When HPRb (space group P1) (using the CsPH cell parameters) is calculated with RS-DDH, the calculated VBM–CBM gap is 3.72 eV.

We ran r2SCAN+D3(BJ) on C₁₄H₉I (space group Pnma) and found that its electron effective mass is 2.05 m_0.

When CoIrSr (space group Imma) is calculated with SevenNet-0 (machine-learned potential), the formation energy is 0.00 eV/atom.

We ran r2SCAN on strontium zirconium oxide (space group Cmcm) and found that its longest Zr bond length in the first coordination shell is 2.101 Å.

When AuCs₂CuTe₂ (space group C2/m) is calculated with HSE06, the volume is 45.0 Å3/atom.

When Co₄Ta (space group I4/m) is calculated with MACE-MPA-0 (machine-learned potential) (remark: doubtful: it relaxed to a cell whose proportions differ from the given one's by over 8%), the bulk modulus B is 212 GPa.

We ran PBEsol on Cu₅NiRh₄ (space group P3m1) (ε_biax = -1% in the (0001) plane) (remark: doubtful) and found that its net magnetic moment μ is 0.10 μ_B/atom.

We ran HISS+SOC on GaLaZn (space group Ima2) (remark: doubtful: it includes the strain energy of another functional's geometry) and found that its relative energy vs. the Imm2 polymorph is 9.00 meV per atom.

We ran r2SCAN on BiInPd₄Sb₂ (space group Cc) and found that its ρ_calc is 9.876 g/cm³, its average nearest-neighbor distance ⟨dNN⟩ is 2.713 Å, its cell parameter a is 8.164 Å, its unit cell dimension b is 11.46 Å, its lattice parameter c is 8.215 Å and its conventional-cell β is 119.6 deg.

When Al₄HfRu₅ (space group P4/mmm) (at 5 gigapascals) is calculated with LDA, the density of electronic states g(E) within roughly 0.2 eV on either side of the Fermi level is 0.776 states/eV per atom.

We ran r2SCAN on Ba3GeO4 (space group P4/mmm) and found that its directional harmonic mean hole mass ⟨1/mh*⟩⁻¹ is 0.410 m_0 and its 50th-percentile optical transition energy is 5.442 eV.

When Br₂PdS₆ (space group P-1) is calculated with r2SCAN+rVV10, the bulk modulus B is 22 GPa.

When Ge₂O₆Ti (space group P-31m) is calculated with HSE06 (remark: doubtful: it includes the strain energy of another functional's geometry), the formation energy is -2.17 eV/atom.

When C₇H₄NiO₂S₇ (space group C2/c) is calculated with rVV10, the lowest zone-center optical phonon frequency (negative if imaginary) is 32.23 cm⁻¹.

We ran rev-vdW-DF2 on STe₇V₂W₂ (space group P3m1) and found that its density of electronic states g(E) within roughly 0.4 eV on either side of the Fermi level is 0.478 states/eV per atom, its near-EF spin polarization is -10.16 % and its largest local magnetic moment (spin contribution) is 0.814 Bohr magnetons.

We ran r2SCAN on Ba₂BiHfO₆ (space group P-1) and found that its formation energy is -2.83 eV/atom.

We ran r2SCAN on CoRh₃S₄Sb₄ (space group R3) (using the CoRh₃As₄S₄ cell parameters) and found that its directional harmonic mean hole mass ⟨1/mh*⟩⁻¹ is 0.380 m_0.

We ran r2SCAN on S₄Sc (space group P4/mcc) and found that its volume is 20.2 Å3/atom.

We ran r2SCAN on Cd₃Se₃TeZn (space group Pmm2) and found that its G_VRH is 17.63 GPa, its Young's modulus (Voigt–Reuss–Hill average) is 47.48 GPa, its νH is 0.347, its polycrystalline longitudinal elastic wave velocity vl is 3.674 km/s and its transverse elastic wave velocity in the polycrystal is 1.779 km/s.

When ZrTiSSe3 (space group Pm) (+1.5% uniaxial strain along [001], other dimensions held) is calculated with r2SCAN+rVV10, the average nearest-neighbor distance ⟨dNN⟩ is 2.537 Å, the shortest S–neighbor distance in the first coordination shell is 2.451 Å and the longest S bond length in the first coordination shell is 2.556 Å.

When BiLaO₆Pb₂ (space group C2/m) is calculated with GW (G0W0@r2SCAN), the calculated minimum direct band gap is 3.010 eV.

We ran PBEsol on Ga₄In₂PSb₅ (space group P3m1) and found that its volume is 29.1 Å3/atom.

When Cu₇NaO₄ (space group C2/m) is calculated with vdW-DF-cx, the directional harmonic mean hole mass ⟨1/mh*⟩⁻¹ is 1.040 m_0.

When Ge₂HfNiPd₂ (space group P-4m2) is calculated with rMS-RPBEl, the calculated VBM–CBM gap is 0.00 eV.

We ran MACE-MPA-0 (machine-learned potential) on Co₂CuZr₃ (space group P4/mmm) (ε_biax = +0.5% in the (001) plane) and found that its volume is 16.8 Å3/atom.

Experiment gives B4Fe2Mo (Immm) a = 2.984, b = 3.128, c = 12.7 Å (diffraction, on the paper's own axes). When B₄Fe₂Mo (space group Immm) (ε_biax = -2% in the (001) plane) is calculated with r2SCAN, the cell parameter a is 2.943 Å, the unit cell dimension b is 2.983 Å, the lattice parameter c is 12.82 Å, the ρ_calc is 7.403 g/cm³, the average nearest-neighbor distance ⟨dNN⟩ is 1.943 Å and the shortest Mo–neighbor distance in the first coordination shell is 2.292 Å.

When CsTe₄TlY₂ (space group P-6m2) (ε_biax = -1.2% in the (0001) plane) is calculated with HSE06, the εzz (z normal to the (0001) plane) is 0.814 %.

We ran r2SCAN+D3(BJ) on Nb₂Pt₂Se₅Te₃ (space group P3m1) (remark: doubtful: it includes the strain energy of another functional's geometry) and found that its formation energy is -0.58 eV/atom.

When B₂Hf₃N (space group P-3m1) (using the Hf₃C₂N cell parameters) is calculated with PBEsol+D3(BJ)-ATM, the density of electronic states g(E) within roughly 0.2 eV on either side of the Fermi level is 0.218 states/eV per atom.

When NbS₄Se₄W₃ (space group P-6m2) (-3% (0001) biaxial strain, out-of-plane dimension fixed) is calculated with rev-vdW-DF2, the density of electronic states g(E) within roughly 0.4 eV on either side of the Fermi level is 0.278 states/eV per atom, the elastic strain energy is 29.02 meV per atom and the average in-plane stress (tensile positive) is -7.918 GPa.

When CuIn₂Ni₂ (space group P-3m1) (ε_biax = +1.5% in the (0001) plane) is calculated with MACE-MPA-0 (machine-learned potential), the volume is 16.7 Å3/atom.

We ran PBEsol+SOC on FeMnPdRh (space group I-4m2) (at 9 gigapascals) and found that its net magnetic moment μ is 0.02 μ_B/atom.